Rb2KAgCl4 [Cmcm] was studied in r²SCAN+rVV10, where its effective hole mass parallel to a equals 4.0 m₀ and its hole effective mass along [001] equals 7.3 m₀. Hf6Fe5Zn [Immm] was studied in r²SCAN, where its ΔEf equals -0.1 eV per atom. Within r²SCAN, Ba3MgSi2O8 [P-3] is found to have an average Bader volume per Ba atom of 22.6 Å3, an average Bader volume per Mg atom of 4.8 Å3, an average Bader volume per Si atom of 2.8 Å3 and an average Bader volume per O atom of 15.1 Å3. Within r²SCAN+rVV10, cubic La6MgTe8 [Fm-3m] is found to have a B0 of 52 GPa. CuSiP2 [I-42d] was studied in r²SCAN, where its shortest Cu–P distance equals 2.25 angstrom and its shortest Si–P distance equals 2.26 angstrom. orthorhombic KCuZrSe3 [Cmcm] was studied in r²SCAN, where its absolute value of the nuclear quadrupole coupling constant of copper equals 5.24 MHz, its Cu NQR frequency ν_NQR (highest line) equals 2.62 MHz, its EFG Vzz (Zr) equals 2.53 ×10²¹ V/m², its EFG asymmetry (Zr) equals 0.46, its absolute value of the nuclear quadrupole coupling constant of zirconium equals 10.8 MHz and its Zr NQR frequency ν_NQR (highest line) equals 3.11 MHz. hexagonal CaLaMg14 [P-6m2] was studied in r²SCAN, where its interband ε2 at 0.5 eV equals 190, its interband ε2 at 0.75 eV equals 111, its interband ε2 at 1 eV equals 60, its interband ε2 at 1.25 eV equals 43, its interband ε2 at 1.5 eV equals 29 and its interband ε2 at 2 eV equals 11. hexagonal ZrMn6Sn6 [P6/mmm] was studied in r²SCAN, where its density of states at the Fermi level equals 0.75 per eV per atom. Within r²SCAN, orthorhombic SrRhCu [Imma] is found to have a B0 of 90 GPa. Within r²SCAN+rVV10, monoclinic Tl2CaPbBr6 [P21/c] is found to have a distance to the convex hull of 26 meV atom⁻¹, an energy of cohesion of 3.27 eV per atom, a calculated density of 5.62 g/cc and a spin-orbit-corrected formation energy per atom of -1.318 eV per atom. Within r²SCAN, Pd12Au6In [R-3] is found to have a Pd-4d N(EF) per eV per Pd atom of 1.01, an Au-5d N(EF) per eV per Au atom of 0.19, an In-5s N(EF) per eV per In atom of 0.052 and an In-5p N(EF) per eV per In atom of 0.14. Within r²SCAN, orthorhombic Cu2Zn [Cmmm] is found to have a free-carrier plasma energy without interband screening of 9.00 eV, a lowest of the three principal unscreened plasma energies of 8.47 eV, a lowest-energy plasmon of 11.18 eV, a localised surface plasmon Q factor (−ε1/ε2) for 633 nm light of 6.1, a fraction of incident sunlight absorbed by an opaque specimen of 16 % and a T_vis of a 10 nm film of 54 %. Within HSE, C3H5NS2 [P-1] is found to have a theoretical minimum direct band gap of 3.83 eV and a theoretical band gap including spin-orbit coupling of 3.83 eV. Within r²SCAN, monoclinic Na2Nb4O11 [Cc] is found to have a non-SOC r2SCAN band gap of 3.27 eV. In the lab, Na2Nb4O11 (C2/c) shows a band gap of 3.6 eV (powder). tetragonal Ti5TaFe4 [P4/mmm] was studied in r²SCAN, where its ΔEf equals -0.2 eV per atom. orthorhombic Pd3Ag4Au4 [Amm2] was studied in r²SCAN, where its ΔEf equals 0.0 eV per atom. Within r²SCAN, triclinic YSbO4 [P-1] is found to have a number of 4d electrons per yttrium atom in filled states of 1.1, a DOS-weighted average of E − E_VBM over occupied Y 4d states of -2.26 eV, a number of 5s electrons per antimony atom in filled states of 0.7, a DOS-weighted average of E − E_VBM over occupied Sb 5s states of -7.77 eV, a number of 5p electrons per antimony atom in filled states of 1.1 and a DOS-weighted average of E − E_VBM over occupied Sb 5p states of -4.38 eV. Within r²SCAN+rVV10, monoclinic Rb2Au2PuSe4 [C2/m] is found to have a magnetic moment of 0.0 μ_B/atom. monoclinic Na3Zn2SbO6 [C2/m] was studied in r²SCAN shifted to the HSE06 gap, where its index of refraction at 589 nm for light polarized perpendicular to the ab-plane equals 1.78, its RI at 589 nm (along b) equals 1.85 and its refractive index na at 589 nm equals 1.85. Within r²SCAN, orthorhombic Ca2Pd6BAs [Pmmn] is found to have a number of 4p electrons per arsenic atom in filled states of 3.9 and an occupied As 4p band center relative to the Fermi level of -3.90 eV. Within r²SCAN, LaNiIn4 [Cmcm] is found to have a C_abs/V of a small sphere in water (400–700 nm) of 14 μm²/μm³ and a C_abs/V of a small sphere in water (700–1350 nm) of 4.3 μm²/μm³. Within r²SCAN, monoclinic Ag2GeO2F2 [C2/m] is found to have a distance to the convex hull of 32 meV atom⁻¹, an energy of cohesion of 3.85 eV per atom and a calculated density of 7.00 g/cc. orthorhombic Ti3ZnB4 [Pmmm] was studied in r²SCAN, where its EFG Vzz (Zn) equals -0.39 ×10²¹ V/m², its EFG asymmetry (Zn) equals 0.33, its absolute value of the nuclear quadrupole coupling constant of zinc equals 1.16 MHz and its Zn NQR frequency ν_NQR (highest line) equals 0.342 MHz. Within r²SCAN, La3ZrN4 [Cmmm] is found to have a spectral reflectance R(λ) at 450 nm of 24 %, a spectral reflectance R(λ) at 550 nm of 22 %, a spectral reflectance R(λ) at 633 nm of 18 % and a spectral reflectance R(λ) at 650 nm of 18 %.